First-principles data

Formula & Symmetry & Case & Method & Remark & Result & observed \\
\hline
NaBaTiBiO6 & F-43m & (001)-plane biaxial strain: +1%, cell clamped out of plane & PBEsol & doubtful: two programs disagree under PBEsol & calculated bandgap 0.73 eV & - \\
NiRu7 & P-6m2 & ε_biax = -1% in the (10-10) plane & PBEsol & - & mean density of states in a window of roughly ±0.2 eV centred on EF 1.085 states/eV per atom; strain energy per atom 5.613 meV atom⁻¹; half-trace of the in-plane stress tensor (compression negative) -6.714 GPa & - \\
CdZnO2 & P3m1 & -0.5% uniaxial strain along [1-100] & PBEsol+D3 & - & strain energy per atom 0.090 meV atom⁻¹; uniaxial stress σ (positive in tension) -0.401 GPa & - \\
ordered W0.5Mo0.5S2 & Cmm2 & - & vdW-DF3-opt1 & - & ΔEf -1.04 eV per atom & - \\
C6H4F8N2O6 & P-1 & ε_biax = +0.8% in the (100) plane & rVV10 & - & strain energy per atom 0.137 meV atom⁻¹; half-trace of the in-plane stress tensor (compression negative) 0.205 GPa & - \\
Ta2OsIr2NiZn2 & C222 & at 15 GPa & PBEsol & - & atomic volume 13.6 Å³ per atom & - \\
C18H10Cl2O2Se2 & P-1 & - & MACE-MPA-0+D3(BJ) (machine-learned potential) & - & atomic volume 12.0 Å³ per atom & - \\
HgZn6Se7 & R3m & - & GW (G₀W₀@r²SCAN) & - & calculated bandgap 1.27 eV & - \\
Nb5MoCo4 & P4/mmm & ε_biax = -1% in the (001) plane & LDA & - & mean density of states in a window of roughly ±0.2 eV centred on EF 1.166 states/eV per atom & - \\
γ-Fe & - & ε = -1.5% along [110], all other strain components zero & MS-B86bl & - & mean density of states in a window of roughly ±0.2 eV centred on EF 1.015 states/eV per atom; mean Fermi velocity ⟨vF⟩ 3.537 10⁵ m/s; spin polarization ratio near the Fermi energy -70.88 %; highest spin magnetic moment among all atomic sites 2.683 μ_B; strain energy per atom 0.545 meV atom⁻¹; uniaxial stress σ (positive in tension) -0.762 GPa & unstrained Fe (γ, Fm-3m): ordered moment 0.7 μB (for Fe, neutron diffraction) \\
Ga4Al3InAs6Sb2 & Cm & uniaxial strain ∥ [100]: -1.2% & HSE06 & - & distance from antimony to the furthest atom in its first coordination sphere 2.700 Å; mean ε_trans 0.291 % & - \\
ErNiAs & F-43m & - & PBEsol & - & bulk modulus 105 GPa & - \\
FePt4Pd & P4/mmm & 120° spin spiral & LDA & - & mean density of states in a window of roughly ±0.4 eV centred on EF 1.345 states/eV per atom; highest spin magnetic moment among all atomic sites 2.528 μ_B; energy difference E − E(ferromagnetic start) 77.12 meV per Fe atom & - \\
AgCo4Ni3 & P3m1 & (0001)-plane biaxial strain: -2.25%, cell clamped out of plane & EAM (force field) & - & strain energy per atom 14.47 meV atom⁻¹; half-trace of the in-plane stress tensor (compression negative) -9.268 GPa & - \\
1T-TiSe2 & P-3m1 & +0.75% uniaxial strain along [1-100] & HSE06+D3(BJ) & - & calculated bandgap 0.00 eV & unstrained TiSe2 (P-3m1): band gap 0.07 eV \\
Cs2MnF5 & P4/mmm & ε_biax = +1% in the (001) plane & LDA & not the ground state & net spin moment 0.50 μB per atom & - \\
C2H6Mg & P2_1/c & - & HSE06+D3 & doubtful: two programs disagree under rVV10 & calculated bandgap 4.88 eV & - \\
Hf3MoCo2Ge3 & Amm2 & - & HSE06 & - & min. optical phonon freq. at Γ (imag. as negative) 78.78 1/cm & - \\
ordered NbBr3.5Cl0.5 & Cm & - & r²SCAN+rVV10 & doubtful & hole effective mass mh* harmonically averaged over directions 4.443 m_e & - \\
Tl2MnF4 & I4/mmm & - & N12 & - & conduction-band effective mass 0.48 m_e & - \\
Ba5B3O9F & Cm & - & PBEsol & - & calculated bandgap 3.65 eV & Ba5B3O9F (orthorhombic, Sr5(BO3)3F type, Pnma): optical gap 5.3 eV (single crystal, 300 K, optical absorption) \\
TiNb6In & Amm2 & at a pressure of 6 GPa & PBEsol & - & atomic volume 17.1 Å³ per atom & - \\
In6N3PAs2 & P3m1 & P3m1 order with 17% unlike pairs & r²SCAN-L & doubtful: it includes the strain energy of another functional's geometry & energy measured from that of the P3m1 ordering with an unlike-pair fraction of 33% -10.79 meV atom⁻¹ & - \\
Gd2NiZn3 & Pmm2 & - & PBEsol & - & volumetric mass density 8.332 g/cm3; ⟨dNN⟩ 2.633 Å; unit-cell parameter a 3.493 Å; cell parameter along the b axis 4.331 Å; c-axis lattice parameter 7.500 Å; average Gd-site bond length (12 nearest neighbors) 3.053 Å & - \\
Sn6H16O4P2 & P-1 & ε_biax = +1.5% in the (100) plane & r2SCAN & - & hole effective mass mh* harmonically averaged over directions 1.361 m_e & - \\
Cd2PtO4 & Cmmm & - & BEEF-vdW & - & atomic volume 15.0 Å³ per atom & - \\
HfAuZn4 & P6/mmm & uniaxial strain ∥ [0001]: -1.6% & OFR2 & - & atomic volume 15.3 Å³ per atom & - \\
Fe5Ga7 & I4mm & - & MS-PBEl & - & net spin moment 0.85 μB per atom & - \\
PbP2O6F2 & P-3 & - & r²SCAN+D3(BJ) & - & atomic volume 13.7 Å³ per atom & - \\
CoNi2Zn & P4mm & - & r2SCAN & - & net spin moment 0.68 μB per atom & - \\
CdMnGe & P4/nmm & - & PBEsol & - & ΔEf 0.02 eV per atom & - \\
C4H9NO4S & Pc & - & r²SCAN+D3(BJ) & - & atomic volume 9.3 Å³ per atom & volume 9.66 Å³/atom (133 K, diffraction) \\